| formula | space group | case | method | remark | calculated E_gap [eV] | experiment |
|---|---|---|---|---|---|---|
| GaInO3 | R-3c | - | r2SCAN meta-GGA | - | 2.1 | GaInO3 (β-Ga2O3 type, C2/m): band gap = 3.3 eV (approximate) |
| LiI | P63mc | -1.5% biaxial strain in the (0001) plane | PBE+D3 | - | 4.5 | LiI (P63mc): optical gap = 6.12 eV (film, exciton spectrum) |
| wurtzite gallium monoarsenide | - | - | HSE06 hybrid DFT | - | 1.3 | GaAs (zincblende, F-43m): band gap = 1.4 eV |
| L10 TiGa | P4/mmm | at 3 GPa | DFT (PBE) | - | 0.0 | - |
| cadmium monoantimonide | No. 61 | - | PBE+D3 | doubtful: the gap is so narrow that the bands may be crossed or inverted | 0.1 | band gap = 0.48 eV (orthorhombic) |
| tantalum digermanide | No. 139 | - | DFT (PBE) | - | 0.0 | TaGe2 (C40, P6222): band gap = 0 eV (a metal, no gap) |
| Mo1 Si2 Zr1 | No. 25 | - | r2SCAN meta-GGA | - | 0.0 | - |
| Ga1 La1 Mg1 | No. 189 | at the lattice parameters of MgGdGa | PBEsol+U | - | 0.0 | - |